Computed values

Calculations on K2PdCl4 (P4/mmm) with r2SCAN+rVV10 yield an average volume per atom of 28 Å^3/atom. In experiments on it, the volume is 28.77 Å³/atom (diffraction).

With HSE06+D3, we obtain for Hg3S2 (P3221) an average volume per atom of 24 Å^3/atom.